[r²SCAN] SrNiCuZn (space group R3m, no. 160): mean atomic volume = 19.9 Å³ per atom
[r²SCAN] Ca₅Au₆Si₄ (space group Cm, no. 8): mean atomic volume = 20.5 Å³ per atom
[r²SCAN] HfIr4Zn2Sn (space group P4/mmm): mean atomic volume = 15.3 Å³ per atom
[r²SCAN] Pd₂AuGa₈ (space group C2/m, no. 12): mean atomic volume = 16.4 Å³ per atom
[r²SCAN+rVV10] C34H32CoN6O6 (space group P-1): mean atomic volume = 9.2 Å³ per atom
[r²SCAN+rVV10] BaSnS₂ (space group Pmc2₁, no. 26): mean atomic volume = 27.8 Å³ per atom [observed: BaSnS2 (P21/c): volume 28.57 Å³/atom (diffraction)]
[r²SCAN+U] Li₂FeF₅ (space group Cmcm, no. 63): mean atomic volume = 11.6 Å³ per atom
[r²SCAN+rVV10] Ca2PdSb (space group P21/m): mean atomic volume = 26.4 Å³ per atom
[r²SCAN+rVV10] NbVSe₄ (space group P6̄m2, no. 187): mean atomic volume = 21.6 Å³ per atom
[r²SCAN] La₂Pd₅Zn₃ (space group Ibam, no. 72): mean atomic volume = 19.0 Å³ per atom
[r²SCAN+U+rVV10] ordered Cs₀.₅Rb₀.₅FeI₄ (space group C2/m, no. 12): mean atomic volume = 45.6 Å³ per atom
[r²SCAN] LuCo₆Ge₆ (space group P6/mmm, no. 191): mean atomic volume = 13.1 Å³ per atom
[r²SCAN] Fr₃Mg₂F₇ (space group I4/mmm, no. 139): mean atomic volume = 17.9 Å³ per atom
[r²SCAN] Ba2ZnGa2 (space group Immm): mean atomic volume = 30.6 Å³ per atom
[r²SCAN+rVV10] SbTeAt (space group C2/m, no. 12): mean atomic volume = 36.9 Å³ per atom
[r²SCAN] CoRh₃Sb₄ (space group Pm, no. 6): mean atomic volume = 18.6 Å³ per atom
[r²SCAN] ScRu₂IrC (space group P4/mmm, no. 123): mean atomic volume = 13.4 Å³ per atom
[r²SCAN] V₅MoAl₂ (space group I4/mmm, no. 139): mean atomic volume = 14.3 Å³ per atom
[r²SCAN] LiDyGe (space group P6̄2m, no. 189): mean atomic volume = 20.2 Å³ per atom
[r²SCAN] WNi₄Pd₃ (space group I4/mmm, no. 139): mean atomic volume = 12.7 Å³ per atom
[r²SCAN] BiAuOS (space group P2₁, no. 4): mean atomic volume = 21.5 Å³ per atom
[r²SCAN] LaSc₃ (space group P6̄m2, no. 187): mean atomic volume = 27.8 Å³ per atom
[r²SCAN+U] Ba₂CaCu₃O₆ (space group P4/mmm, no. 123): mean atomic volume = 14.8 Å³ per atom
[r²SCAN] Au₂InGe (space group R3̄m, no. 166): mean atomic volume = 20.9 Å³ per atom
[r²SCAN] CsOsRhP₂ (space group I4̄m2, no. 119): mean atomic volume = 22.7 Å³ per atom
[r²SCAN] La2Pd3AgZn4 (space group P-4m2): mean atomic volume = 19.7 Å³ per atom
[r²SCAN+rVV10] La₄BiTe₃ (space group I4/mmm, no. 139): mean atomic volume = 34.4 Å³ per atom
[r²SCAN] Ta₆RhAu (space group Pm3̄, no. 200): mean atomic volume = 17.3 Å³ per atom
[r²SCAN] W₂CoP₃ (space group C2/m, no. 12): mean atomic volume = 13.9 Å³ per atom
[r²SCAN] dinickel silicide (space group Cmcm, no. 63): mean atomic volume = 10.6 Å³ per atom [observed: Ni2Si (P63/mmc): volume 10.51 Å³/atom (diffraction)]
[r²SCAN] CaYNi₄Si₄ (space group P4/mmm, no. 123): mean atomic volume = 14.9 Å³ per atom
[r²SCAN+rVV10] Au₂InAsSe₄ (space group P1, no. 1): mean atomic volume = 25.3 Å³ per atom